Computed values

CuPt-ordered GaInSb2, -0.75% isotropic strain within the (0001) plane by PET-OMat-S (machine-learned potential) (remark: without LO-TO splitting) → maximum zone-center phonon frequency (no LO-TO splitting) 195 cm-1
osbornite (titanium nitride) by MEAM (force field) (remark: without LO-TO splitting) → maximum zone-center phonon frequency (no LO-TO splitting) 458 cm-1
rock-salt cesium fluoride by DFT-PBEsol (remark: without LO-TO splitting) → maximum zone-center phonon frequency (no LO-TO splitting) 119 cm-1 [experimental value: CsF (Fm-3m): highest zone-centre phonon 127 cm⁻¹ (film, far-infrared transmission)]
Sn2CO2, nanosheet, +6% in-plane biaxial strain by MACE-MPA-0+D3(BJ) (machine-learned potential) (remark: without LO-TO splitting) → maximum zone-center phonon frequency (no LO-TO splitting) 503 cm-1
rock-salt VC [Fm-3m], at 6 GPa by DFT (LDA) (remark: without LO-TO splitting) → maximum zone-center phonon frequency (no LO-TO splitting) 604 cm-1
CuGaO2 (copper gallium oxide) [R3m, #160] by DFT-PBEsol (remark: without LO-TO splitting) → maximum zone-center phonon frequency (no LO-TO splitting) 552 cm-1 [experimental value: CuGaO2 (rhombohedral delafossite, R-3m): highest zone-centre phonon 729 cm⁻¹ (Raman spectroscopy)]
Al2NP [P-6m2, #187] by DFT (LDA) (remark: without LO-TO splitting) → maximum zone-center phonon frequency (no LO-TO splitting) 725 cm-1
yttrium lutetium aluminum oxide YLuAl2O6 [I-42m, #121], P = 5 GPa by PET-OMat-S (machine-learned potential) (remark: without LO-TO splitting) → maximum zone-center phonon frequency (no LO-TO splitting) 807 cm-1
ZrTaC2 [P4/mmm] by PET-MAD-S 1.6 (machine-learned potential) (remark: without LO-TO splitting) → maximum zone-center phonon frequency (no LO-TO splitting) 606 cm-1
rutile germanium dioxide [P4_2/mnm, #136], -2% isotropic strain within the (001) plane by DFT-PBE (remark: without LO-TO splitting) → maximum zone-center phonon frequency (no LO-TO splitting) 822 cm-1 [experimental value: unstrained GeO2 (rutile-type, P42/mnm): highest zone-centre phonon 873 cm⁻¹ (300 K, micro-Raman spectroscopy)]
Ga6SbPTe4 [C2/m] by PET-MAD-S 1.6 (machine-learned potential) (remark: without LO-TO splitting) → maximum zone-center phonon frequency (no LO-TO splitting) 201 cm-1
InI, sheet by MACE-MPA-0 (machine-learned potential) (remark: without LO-TO splitting) → maximum zone-center phonon frequency (no LO-TO splitting) 96 cm-1
HP3-silicon disulfide by SevenNet-l3i5 (machine-learned potential) (remark: without LO-TO splitting) → maximum zone-center phonon frequency (no LO-TO splitting) 504 cm-1 [experimental value: SiS2 (bulk chain structure of edge-sharing tetrahedra, Ibam): highest zone-centre phonon 630 cm⁻¹ (Raman)]
BaS (barium sulfide) [P6_3/mmc, #194], initially wurtzite by DFT (LDA) (remark: without LO-TO splitting) → maximum zone-center phonon frequency (no LO-TO splitting) 192 cm-1 [experimental value: BaS (Fm-3m): highest zone-centre phonon 150 cm⁻¹ (infrared reflection TO mode)]
Sn2CSi5 [Cmm2, #35] by PET-OMat-S (machine-learned potential) (remark: without LO-TO splitting) → maximum zone-center phonon frequency (no LO-TO splitting) 565 cm-1
intermetallic AuIn2 [P-3m1, #164] by PET-OMAD-S (machine-learned potential) (remark: without LO-TO splitting) → maximum zone-center phonon frequency (no LO-TO splitting) 148 cm-1
w-boron nitride [P6_3mc, #186], -2% isotropic strain within the (11-20) plane by DFT-PBEsol (remark: without LO-TO splitting) → maximum zone-center phonon frequency (no LO-TO splitting) 1148 cm-1 [experimental value: unstrained BN (hexagonal, AA' stacking, P63/mmc): highest zone-centre phonon 1367 cm⁻¹ (infrared spectroscopy)]
InMgBiH6 [P3m1] by DFT-PBEsol (remark: without LO-TO splitting) → maximum zone-center phonon frequency (no LO-TO splitting) 1449 cm-1
SrTiO3 (strontium titanate) [Amm2, #38], +0.8% uniaxial deformation along [100] by DFT-r2SCAN (remark: without LO-TO splitting) → maximum zone-center phonon frequency (no LO-TO splitting) 544 cm-1 [experimental value: unstrained SrTiO3 (cubic perovskite, Pm-3m): highest zone-centre phonon 546 cm⁻¹ (earlier experimental reports)]
Pb2ZrTiO6 (PZT 50/50) [Fm-3m, #225] by SevenNet-l3i5 (machine-learned potential) (remark: without LO-TO splitting) → maximum zone-center phonon frequency (no LO-TO splitting) 800 cm-1
MgSiN2 (magnesium silicon nitride) [R3m, #160] by DFT-PBE (remark: without LO-TO splitting) → maximum zone-center phonon frequency (no LO-TO splitting) 1031 cm-1 [experimental value: MgSiN2 (wurtzite-derived orthorhombic, Pna21): highest zone-centre phonon 1026 cm⁻¹ (powder, Raman)]
gallium aluminum nitride GaAl5N6 [R3, #146] by SevenNet-l3i5+D3(BJ) (machine-learned potential) (remark: without LO-TO splitting) → maximum zone-center phonon frequency (no LO-TO splitting) 733 cm-1
strontium hafnium zirconium oxide Sr2HfZrO6 [Fm-3m, #225] by SevenNet-0 (machine-learned potential) (remark: without LO-TO splitting) → maximum zone-center phonon frequency (no LO-TO splitting) 835 cm-1
ScGaN2 [R-3m], on the lattice of ScInN2 by DFT (LDA) (remark: without LO-TO splitting) → maximum zone-center phonon frequency (no LO-TO splitting) 541 cm-1
SnPbSSe [Pmm2, #25] by DFT (LDA) (remark: without LO-TO splitting) → maximum zone-center phonon frequency (no LO-TO splitting) 137 cm-1
HfSSe [P3m1, #156] by optB88-vdW (remark: without LO-TO splitting) → maximum zone-center phonon frequency (no LO-TO splitting) 293 cm-1
BaInBO3F2 [P-62c] by PBE+D3(BJ) (remark: doubtful; without LO-TO splitting) → maximum zone-center phonon frequency (no LO-TO splitting) 1247 cm-1
Ga2AlBN4 [Pm] by DFT-PBEsol (remark: without LO-TO splitting) → maximum zone-center phonon frequency (no LO-TO splitting) 896 cm-1
TlCuSSe [Pmm2, #25] by PET-MAD-S 1.6 (machine-learned potential) (remark: without LO-TO splitting) → maximum zone-center phonon frequency (no LO-TO splitting) 260 cm-1
Bi2O2Se (bismuth oxyselenide) [I4/mmm, #139], ε = -4.5% along [001], all other strain components zero by PBE+D3(BJ) (remark: without LO-TO splitting) → maximum zone-center phonon frequency (no LO-TO splitting) 459 cm-1
lanthanum scandium tin silicide La2Sc2SnSi [I4mm, #107] by PET-OMAD-S (machine-learned potential) (remark: without LO-TO splitting) → maximum zone-center phonon frequency (no LO-TO splitting) 247 cm-1
As2Te2S [R3m] by SevenNet-l3i5+D3(BJ) (machine-learned potential) (remark: without LO-TO splitting) → maximum zone-center phonon frequency (no LO-TO splitting) 236 cm-1